Task: estimate the PBE result for cubic Ti$_{3}$Sb.
Answer: cell length a 5.219 angstrom
Experimentally, it has a = 5.222 Å (A15).

Q: What does LDA give for a sheet of 3R-MoSe2 (space group R3m) (3 layers)?
A: The calculated minimum direct band gap is 1.468 eV.
In experiments on bulk MoSe2 (P63/mmc), the smallest direct gap is 1.47 eV (single crystal, optical absorption).

Q: What does PBEsol give for the (11$\bar{2}$0) Pt1 Se1 Te1 surface (space group P3m1) (5.9 Å thick layer)?
A: The WF is 5.13 eV.

Q: What does PET-OMAD-S (machine-learned potential) give for a sheet of ZrSnTi2Se8?
A: The formation enthalpy is -0.92 eV atom⁻¹.

Q: What does r2SCAN+rVV10 give for Cr substituting for Re in Ti2ReB2 (space group P4/mbm) (1 in 6)?
A: The density of states within about 0.4 eV of the Fermi energy is 0.308 states/eV per atom.

Task: estimate the PBE result for the (10$\bar{1}$0) B4 magnesia surface (11.4 Å thick layer) (remark: doubtful: it includes the strain energy of another functional's geometry).
Answer: surface formation energy 1.43 J/m^2
In the lab, MgO (Fm-3m) shows a mean surface energy of 1 J/m² (298 K, in vacuum or inert gas).

Task: estimate the PBE0@PBE result for the (010) surface of InGa2AlP4 (space group Cm) (9.9 Å film).
Answer: calculated minimum direct band gap 2.768 eV

Q: What does PBEsol give for the cadmium zinc oxide CdZnO$_{2}$ (space group Cmmm)?
A: The cell length a is 7.912 angstrom, the unit cell dimension b is 8.734 angstrom, the lattice parameter c is 3.378 angstrom, the density is 5.970 g/cc, the average nearest-neighbor distance ⟨d$_{NN}$⟩ is 2.020 angstrom and the average distance d$_{avg}$ from Cd to the 4 nearest atoms is 2.194 angstrom.

Q: What does PBE give for the (100) surface of hafnium titanium nitride HfTi$_{5}$N$_{6}$ (space group C2/m) (19.4 Å thick layer)?
A: The average nearest-neighbor distance ⟨d$_{NN}$⟩ is 2.103 angstrom, the slab thickness between the outermost nuclei is 17.40 angstrom and the min. internuclear distance is 2.050 angstrom.

Task: estimate the rSCAN result for the (0001) dhcp cobalt surface (13.9 Å thick layer) (remark: doubtful: it includes the strain energy of another functional's geometry).
Answer: surface formation energy 2.29 J/m^2
As measured, Co (Fm-3m) has a mean surface energy of 2.282 J/m² (high temperature, near melting point).

Task: estimate the PBEsol result for the Ba-Ag compound BaAg$_{5}$ (space group P6/mmm) (-0.8% biaxial strain in the (0001) plane).
Answer: density of states within about 0.4 eV of the Fermi energy 0.441 states/eV per atom

Task: estimate the PBE+D3(BJ) result for the tin zinc oxide Sn$_{2}$ZnO$_{3}$ (space group P2$_{1}$/m) (remark: without LO-TO splitting).
Answer: ω$_{max}$(Γ) 539 1/cm

Task: estimate the WC result for the point defect $\mathrm{Cd_{In}}$ (4-fold site) in K-Au-In compound KAu$_{4}$In$_{6}$ (space group P$\bar{6}$m2) (16.7% Cd-doped).
Answer: density of states within about 0.4 eV of the Fermi energy 0.333 states/eV per atom

Task: estimate the LDA result for a 2D form of As1 Mn2 P1 S6 (space group Cm) (thickness 1 layer) (remark: doubtful).
Answer: EA 4.79 eV

Task: estimate the MACE-MPA-0 (machine-learned potential) result for the neutral point defect $\mathrm{V_{Sb}}$ (site 7 of 7) in Ge1 Sb7 Zr4 (space group Pm) (24-atom simulation cell, with respect to the elemental phases).
Answer: formation enthalpy 1.04 eV

Task: estimate the rSCAN result for the (11$\bar{2}$0) surface of iron nickel arsenide FeNiAs$_{4}$ (space group R$\bar{3}$m) (4.1 Å thick layer) (remark: doubtful).
Answer: WF 4.93 eV

Q: What does r2SCAN give for the point defect $\mathrm{Sn_{In}}$ in indium aluminum nitride InAlN$_{2}$ (space group I$\bar{4}$2d) (substituted fraction x = 1/8)?
A: The ΔE$_{sub}$ is 1.39 eV.

Task: estimate the PBE result for the neutral point defect $\mathrm{Zr_{i}}$ in strontium zirconium niobium oxide SrZrNb$_{2}$O$_{8}$ (space group C2) (24-atom host supercell).
Answer: maximum host-atom displacement 0.310 angstrom

Q: What does PBE give for the (010) surface of ScGaAlN3 (space group Imm2) (4.4 Å film)?
A: The EA is 2.58 eV.

Q: What does LDA give for the (110) surface of Ru-Ir compound RuIr (space group P4/mmm) (7.7 Å thick layer)?
A: The density of states within about 0.2 eV of the Fermi energy is 1.304 states/eV per atom.

Q: What does PBEsol give for the (100) surface of lanthanum gold antimonide LaAuSb$_{2}$ (space group P4/nmm) (4.4 Å thick layer) (remark: doubtful)?
A: The WF is 4.02 eV.

Task: estimate the BLYP result for the (11-20) surface of CuPt-ordered GaAlAs2 (space group R3m) (4.0 Å film) (remark: doubtful: it includes the strain energy of another functional's geometry).
Answer: surface formation energy 0.39 J/m^2

Task: estimate the PBE result for the (110) surface of Ag-Pb compound AgPb (space group Pm$\bar{3}$m) (7.8 Å thick layer).
Answer: surface formation energy 0.40 J/m^2

Q: What does MACE-MPA-0 (machine-learned potential) give for the Ru-Co-Ni compound RuCoNi (space group P3m1)?
A: The formation enthalpy is 0.16 eV atom⁻¹.